When PaIr3B2 [P6/mmm] is calculated with r2SCAN (remark: the magnetic order is undecided), the total magnetic moment per atom is 0.15 Bohr magnetons per atom.
We ran r2SCAN on tetragonal Al2Se4Zn [I-4] and found that its electronic part of the relative permittivity at the r²SCAN level is 5.71.
When rhombohedral GeI3Li [R3m] is calculated with r²SCAN+D4, the calculated minimum vertical gap of the isolated monolayer minus its band gap is 0.00 eV, the ionisation energy of a free-standing layer is 6.58 eV, the vacuum-level shift from one side of a freestanding layer to the other is 1.21 eV, the calculated Eg(monolayer) − Eg(bulk) is -0.13 eV and the net sheet magnetisation of a free-standing layer is 0 μB per nm².
When orthorhombic AgCs2P [Cmcm] (gap: HSE06, wavelength: 589, thickness: 500) is calculated with PBE with independent particles and HSE06's gap, the IPA optical dielectric constant is 6.67.
When orthorhombic GeN2Zn [Pmn2_1] is calculated with PBE, the total magnetic moment per atom is 0.00 Bohr magnetons per atom.
We ran r2SCAN on monoclinic LaLuO6W [P2_1] and found that its crystal density is 7.52 g cm⁻³, its decomposition energy (negative if stable) is 14 meV per atom and its cohesive energy is 6.96 eV per atom.
When CuNbI6 [P1] is calculated with a fit to the RPA's screening (on r²SCAN's bands), the inverse screening radius is 1.14 Å⁻¹.
When NaCu3V4O12 [Im-3] (double counting: following, kelvin: 600) is calculated with PBEsol+DMFT at 600 K, the magnetic-ion PDOS normalized to the total DOS at the poorer DMFT gap edge (0 when the gap is absent or determined by a wide band) is 0.0 %.
We ran r2SCAN on tetragonal Cs4F13Sc3 [P4/mmm] and found that its cell volume per atom is 19.5 Å^3/atom.
When Mg(ClO4)2 [I-4m2] (compare: mixture) is calculated with LDA against the same mixture, the LDA decomposition energy (compound minus competing-phase mixture) is 12 meV per atom.
We ran HSE06 on Ca2CuO2Cl2 [I4/mmm] and found that its cell volume per atom is 16.6 Å^3/atom. In experiments on it, the volume is 15.99 Å³/atom (diffraction).
We ran r2SCAN on orthorhombic BBeTa3Ti [Aem2] and found that its total magnetic moment per atom is 0.00 Bohr magnetons per atom.
When trigonal BaCu2H [P3m1] is calculated with r2SCAN, the crystal density is 5.65 g cm⁻³, the cohesive energy is 3.09 eV per atom and the total density of states (TDOS) at EF is 0.225 per eV per atom.
We ran r2SCAN on tetragonal AuCsNa2Te2 [I4/mmm] and found that its crystal density is 4.42 g cm⁻³, its decomposition energy (negative if stable) is 22 meV per atom and its cohesive energy is 2.76 eV per atom.
When orthorhombic GeMn2Rh3 [Immm] is calculated with r²SCAN+rVV10, the crystal density is 9.96 g cm⁻³, the decomposition energy (negative if stable) is -20 meV per atom, the cohesive energy is 5.33 eV per atom and the total density of states (TDOS) at EF is 0.21 per eV per atom.
When cubic AuGeLiSr [F-43m] is calculated with PBE, the total magnetic moment per atom is 0.00 Bohr magnetons per atom.